With GLLB-SC, we obtain for Mg14SiGeN12 (I222, #23) a calculated band gap of 3.4 eV.
With DFT-PBE, we obtain for the BaAu2PbO4 (010) surface (C2/m, #12) (slab thickness = 3.8 Å) a calculated band gap of 0.5 eV.
Calculations on the Li5Sn2 (0001) surface (R-3m, #166) (slab thickness = 6.6 Å) with DFT-r2SCAN yield a calculated band gap of 0.0 eV.
Calculations on hexagonal LaBr3 with DFT-PBEsol yield a calculated band gap of 3.1 eV. When LaBr3 (P63/m) is measured, the optical gap is 5.4 eV (10 K, synchrotron luminescence excitation spectra).
Calculations on an ultrathin sheet of InGaS2 (R3m, #160) (number of layers: 4) with DFT (LDA) yield a calculated band gap of 0.9 eV.
Calculations on the B1 NaF (001) surface (slab thickness = 9.3 Å) with DFT (LDA) yield a calculated band gap of 5.8 eV. In experiments on bulk NaF (Fm-3m), the band gap is 11.5 eV (approximate).
With DFT-PBEsol, we obtain for the orthorhombic TiNiSi (001) surface (slab thickness = 10.5 Å) a calculated band gap of 0.0 eV.
With HSE06@PBE, we obtain for the (100) surface of ZrO2 (P42/nmc) (7.2 Å film) a calculated band gap of 5.3 eV. Experiment gives bulk ZrO2 (tetragonal, P42/nmc) a band gap of 5.8 eV.
With PBE0, we obtain for Zn2Sn2Sb3P (P1, #1) a calculated band gap of 1.3 eV.
With DFT (LDA), we obtain for the CoNiSnSi (110) surface (P4mm, #99) (slab thickness = 9.1 Å) a calculated band gap of 0.0 eV.
Calculations on the InP (110) surface (slab thickness = 4.2 Å) with GLLB-SC yield a calculated band gap of 3.1 eV. When bulk InP (sphalerite, F-43m) is measured, the band gap is 1.35 eV (at Γ).
With DFT-PBEsol, we obtain for the TiP-type ZrAs (11-20) surface (slab thickness = 9.5 Å) a calculated band gap of 0.0 eV. Experiment gives bulk ZrAs (P63/mmc) a band gap of 0 eV (metallic, no gap).